First-principles data

When GaIn3Se2Te2 [P3m1] ((0001) biaxial strain, ε = -1%) is calculated with PBE+D3(BJ), the electron effective mass m* is 0.07 mₑ.

When Al4P3As [Amm2] (+2% biaxial strain in the (001) plane, other dimensions held) is calculated with GLLB-SC (remark: doubtful), the electron effective mass m* is 0.32 mₑ.

We ran PBE0@PBE on RbSbF6 [R-3] (+2.4% biaxial strain in the (10-10) plane) and found that its computed band gap is 8.24 eV.

When Hf2SeTe3 [P3m1] is calculated with r²SCAN+rVV10, the formation energy per atom is -0.95 eV atom⁻¹.

When ZrV4N5 [Immm] (+1.2% uniaxial strain along [100]) is calculated with r²SCAN, the electronic density of states near the Fermi level (within about 0.2 eV) is 0.675 states/eV per atom and the σ (uniaxial, tension positive) is 4.497 GPa.

We ran GGA-PBEsol on ordered HgSe0.8Te0.2 [I-4m2] (ε_[001] = +2%, uniaxial) and found that its E_strain is 0.816 meV atom⁻¹ and its σ (uniaxial, tension positive) is 0.452 GPa.

We ran GGA-PBE on K2NbO6Ta [Fm-3m] and found that its atomic volume is 13.1 Å3/atom.

When Al2Sn [P6_222] is calculated with PET-OMat-S (machine-learned potential), the shear modulus (VRH average) is 7.31 GPa, the Young's modulus (Voigt–Reuss–Hill average) is 21.00 GPa, the second-order elastic constant C11 is 69.98 GPa, the second-order elastic constant C12 is 52.05 GPa, the second-order elastic constant C13 is 43.61 GPa and the second-order elastic constant C33 is 83.74 GPa.

When BST50 [Fm-3m] ((110) biaxial strain, ε = +1%) is calculated with GGA-PBE, the E_strain is 2.516 meV atom⁻¹ and the average in-plane stress (tensile positive) is 3.366 GPa.

We ran GGA-PBEsol on L21 MnNi2Sn and found that its net magnetic moment μ is 1.01 Bohr magnetons per atom. Experimentally, it has a saturation moment per atom of 1.002 μB (low-temperature magnetization).

When rubidium germanium iodide [Pm-3m] is calculated with PET-OMAD-S (machine-learned potential), the formation energy per atom is -0.92 eV atom⁻¹.

When Co3Li4MnO8 [P2/m] is calculated with GGA-PBE, the atomic volume is 8.5 Å3/atom.

We ran GGA-PBEsol on a sheet of ZrSnSe4 (+4.8% uniaxial strain in its plane, at right angles to a shortest lattice vector, other dimensions held) and found that its ⟨d_NN⟩ is 2.686 angstrom, its thickness excluding van der Waals radii is 3.121 angstrom, its d_min(Se–first shell) is 2.676 angstrom and its d_max from Se to its first coordination shell is 2.842 angstrom.

We ran GGA-PBE on ZnO [F-43m] and found that its energy relative to wurtzite is 7.03 meV atom⁻¹.

We ran r²SCAN on Al3La2O9Y [P4/mmm] ((001) biaxial strain, ε = +1.5%) and found that its strain component in the direction normal to (001) is -1.038 %.

When C2MnRu4Ta3 [P4/mbm] is calculated with GGA-PBE, the cell length a is 9.446 angstrom and the c is 2.889 angstrom.

When rubidium cadmium trifluoride [Pm-3m] is calculated with r²SCAN, the computed band gap is 3.77 eV.

When Mg3Sn [Pm-3m] is calculated with PW91, the atomic volume is 22.7 Å3/atom.

We ran WC on Ge2N2O [Cc] and found that its atomic volume is 13.4 Å3/atom. Measurements on Ge2N2O (Cmc21) find a volume of 13.68 Å³/atom (diffraction).

We ran B3LYP on Ba2O6SnTi [P4/mmm] and found that its computed lowest direct band-gap energy E_dir is 4.679 eV.

When Hf2Ni3Si4 [Cmce] ((001) biaxial strain, ε = +2%) is calculated with PW91, the electronic density of states near the Fermi level (within about 0.4 eV) is 0.423 states/eV per atom.

We ran revPBE on B2FeMoW [Cmmm] and found that its net magnetic moment μ is 0.37 Bohr magnetons per atom.

When B2 AlIr (pressure: 8 GPa) is calculated with r²SCAN, the cell length a is 2.965 angstrom, the mass density is 13.97 g/cm³, the ⟨d_NN⟩ is 2.567 angstrom, the d_min(Ir–first shell) is 2.567 angstrom, the d_max from Ir to its first coordination shell is 2.567 angstrom and the volume change is -2.921 %. Experimentally, AlIr (Pm-3m) at ambient pressure has a = 2.987 Å. Experimentally, AlIr (Pm-3m) at ambient pressure has a density of 13.709 g/cm³ (X-ray).

We ran GW (G0W0 from PBE) on 2H-SnS2 [P-3m1] and found that its computed band gap is 2.07 eV. As measured, SnS2 (P-3m1) has a band gap of 2.34 eV (indirect absorption edge at 5-300 K).